crystal; space group; system; functional; remark; result; observed
Pb3Sn2SeTe4; R3m; -; PET-OMAD-S (machine-learned potential); without LO-TO splitting; highest zone-center phonon 138 cm-1; -
Al2InMn; I4/mmm; -; WC; -; magnetic moment 0.48 μB/atom; -
hexagonal CrSi2; -; -; HSE06; without LO-TO splitting; highest zone-center phonon 511 cm-1; highest zone-centre phonon 456 cm⁻¹ (the highest Raman-active mode, at 295 K, by Raman spectroscopy, on a single crystal)
CdPtSn2O6; Cmmm; -0.75% uniaxial strain along [001]; r2SCAN; -; lowest optical phonon at the zone centre (negative if imaginary) 62.93 cm⁻¹; -